Calculated properties

galena (lead sulfide) (Fm-3m), uniaxial [111] strain of +3.6%, laterally clamped by GGA-PBE (remark: doubtful) => mean electronic relative permittivity 14.96, long-wavelength refractive index (mean over directions) 3.868 [experiment: unstrained PbS (Fm-3m): electronic permittivity 17.2, refractive index 3.9 (at 589 nm)]
InAlP2 (P3m1), biaxial ε∥ = +2%, (11-20) plane by GGA-PBEsol (remark: doubtful) => mean electronic relative permittivity 9.557, long-wavelength refractive index (mean over directions) 3.091 [experiment: InAlP2 (alloy, F-43m): refractive index 2.9251 (film, at 1735.21 nm, spectroscopic ellipsometry at 1.735 µm)]